First-principles data

1. K5AuO2Te (P4/mmm), Mg substituting for Au, 1 in 4: HSE06 computed widest band gap in the vicinity of the Fermi level 1.487 eV, computed energy gap between occupied and unoccupied states 0.364 eV, net spin magnetisation per cell 1 Bohr magnetons, largest on-site spin moment 0.027 Bohr magnetons
2. ferroelectric LiTaO3 (R3c), Ga substituting for Ta, 12.5% Ga: GW (G0W0@r2SCAN) computed widest band gap in the vicinity of the Fermi level 3.236 eV, computed energy gap between occupied and unoccupied states 1.660 eV; vs experimental value: undoped LiTaO3 (R3c): band gap = 4.8 eV
3. LaCu3Ga4 (P4/mmm), neutral hydrogen interstitial, 32 atoms per supercell: HSE06 DOS within ~0.4 eV of E_F 0.355 states/eV per atom
4. paratellurite (TeO2), molybdenum incorporated on the tellurium sublattice, 12.5% Mo doping: DSH computed widest band gap in the vicinity of the Fermi level 2.921 eV, computed energy gap between occupied and unoccupied states 2.921 eV, net spin magnetisation per cell 2 Bohr magnetons; vs experimental value: undoped TeO2 (P43212): band gap = 3.69 eV (powder, 295 K, diffuse reflectance)
5. M-GdTaO4(110) slab, 14.4 Å slab: HSEsol total magnetic moment per atom 1.17 Bohr magnetons per atom
6. NpOSe (P4/nmm), phosphorus incorporated on the selenium sublattice, 1/8 substitution: LDA+U (remark: doubtful) DOS within ~0.4 eV of E_F 0.448 states/eV per atom, spin polarization near E_F 31.27 %
7. ScMoO4F (C2/m), neutral fluorine self-interstitial, 28 atoms per supercell: r2SCANh computed widest band gap in the vicinity of the Fermi level 3.174 eV, net spin magnetisation per cell 1 Bohr magnetons, largest on-site spin moment 0.237 Bohr magnetons
8. Ti5Ga3(101) slab (I4/mcm), 11.1 Å slab: r2SCAN (remark: doubtful) work function 3.96 eV
9. Ca2CrSbO6 (P21/c), (010) surface, 11.0 Å film: MACE-MPA-0 (machine-learned potential) specific surface energy 1.26 J/m^2
10. ordered W0.6Mo0.4S2 (Cm), two-dimensional crystal, thickness of 2 layers: N12 computed band gap 1.24 eV
11. La3Al2Tl2Sn2 (Cm): TM volume per atom 27.3 Å3/atom
12. CeMnSi (P4/nmm), neutral Mn vacancy, 24-atom cell, from the pure elements: PET-OMat-S (machine-learned potential) formation enthalpy 1.28 eV
13. Fe3Sn4 (C2/m), neutral Sn vacancy (site 1 of 2), 28-atom cell: PBEsol mean radial displacement of the defect's first coordination shell (positive outward) 0.058 angstrom, displacement d_max of the most displaced host atom 0.361 angstrom
14. Cu11Sb3 (Pm): HSE06 DOS within ~0.4 eV of E_F 0.180 states/eV per atom
15. alpha-As2Se3, cobalt incorporated on the arsenic sublattice (site 1 of 2), 1/16 substitution: PET-OMat-S+D3(BJ) (machine-learned potential) (remark: doubtful: it relaxed to a cell whose proportions differ from the given one's by over 8%) ΔE_sub 0.91 eV
16. CoCrAs2 (Pmn21), (100) surface, 6.9 Å film: PBEsol work function 4.68 eV
17. U2PN2 (P-3m1), arsenic incorporated on the phosphorus sublattice, 1/6 substitution: HSE06 (remark: doubtful: it includes the strain energy of another functional's geometry) ΔE_sub -0.13 eV
18. HfV2B6 (P-31m), carbon incorporated on the boron sublattice, 1/18 substitution: r2SCAN ΔE_sub 1.94 eV
19. GaAl3N2P2 (Cm), (010) surface, 8.6 Å film: PBEsol VBM depth below vacuum 5.02 eV
20. CaZr2Pd9 (P4/mmm), Mo substituting for Zr, 1 in 4: HSE06 ΔE_sub 4.03 eV
21. ScZrRuAg (P4mm): HSE06 (remark: doubtful: it includes the strain energy of another functional's geometry) enthalpy of formation -0.51 eV atom⁻¹
22. CaZnAsCl (R-3m), two-dimensional crystal, thickness of 2 layers: optB86b-vdW VBM depth below vacuum 4.99 eV
23. Bi2InSbTe6 (Imm2), (010) surface, 12.7 Å film: HSE06 (remark: doubtful: it includes the strain energy of another functional's geometry) specific surface energy 0.03 J/m^2
24. RuRhCoAl (P3m1), neutral aluminum-on-rhodium antisite defect, 36 atoms per supercell: PBEsol mean radial displacement of the defect's first coordination shell (positive outward) 0.009 angstrom, displacement d_max of the most displaced host atom 0.051 angstrom
25. MoTe2 (P-6m2), two-dimensional crystal, thickness of 2 layers: TASK hole effective mass m_h* harmonically averaged over directions 0.590 m_0
26. Ca5LaN4(100) slab (C2/m), 7.6 Å slab: HSE06 computed band gap 0.00 eV
27. Au2Ag2SnBi (I4mm): PBEsol K_0 98 GPa
28. TiGeTe6 (C2/m): rVV10 (remark: doubtful: the gap is so narrow that the bands may be inverted) hole effective mass m_h* harmonically averaged over directions 0.228 m_0
29. AgBS2(001) slab (C2/c), 4.6 Å slab: BEEF-vdW VBM depth below vacuum 6.43 eV
30. TiTaW14 (Cmmm): v2-sregTM DOS within ~0.4 eV of E_F 0.409 states/eV per atom
31. VPd2NiGe2(001) slab (P-4m2), 13.3 Å slab: MACE-MPA-0 (machine-learned potential) specific surface energy 0.87 J/m^2
32. InAl4As4Sb (R3m): SG4 computed minimum direct energy gap 0.497 eV